Calculated properties

## C1 Ca3 Se1 Si2 (Cmmm, no. 65)
PBEsol results
mean atomic volume: 26.5 Å3/atom

## As1 Bi1 O6 Sr1 (P312, no. 149)
HSE06 results
mean atomic volume: 14.1 Å3/atom

## B1 C1 Co2 Pt2 Y4 (I4/mmm, no. 139)
HSE06 results
mean atomic volume: 17.9 Å3/atom

## Cd2 S1 Se1 (I4$_1$/amd, no. 141), +0.75% biaxial strain in the (001) plane
r2SCAN results
mean atomic volume: 21.8 Å3/atom

## Pb3 Se3 Sn1 Te1 (R3m, no. 160)
r2SCAN+rVV10 results
mean atomic volume: 29.6 Å3/atom

## Bi2 F2 S1 Te1 (P3m1, no. 156)
optPBE-vdW results
mean atomic volume: 25.1 Å3/atom

## S1 Se1 Te4 Zr2 (Pm, no. 6)
SCAN+rVV10 results
remark: doubtful: the cells may differ in a second way, such as a distortion that only some of them made, so their differences needn't come from the stated change
mean atomic volume: 26.9 Å3/atom

## Al1 B2 Rh2 (I4/mmm, no. 139)
r2SCAN+D3(BJ)-ATM results
mean atomic volume: 10.9 Å3/atom

## Ag1 Ni2 Zn1 (P4/mmm, no. 123)
vdW-DF3-opt2 results
mean atomic volume: 12.7 Å3/atom

## F4 O1 W1 (I4, no. 79)
vdW-DF2 results
mean atomic volume: 14.4 Å3/atom
measured: F4 O1 W1 (C2/m): volume = 14.86 Å³/atom (diffraction)

## InAl3P2Sb2 (C2)
SG4 results
mean atomic volume: 25.4 Å3/atom

## Ag1 O2 Sc1 (P6$_3$/mmc, no. 194)
HSE06 results
mean atomic volume: 13.9 Å3/atom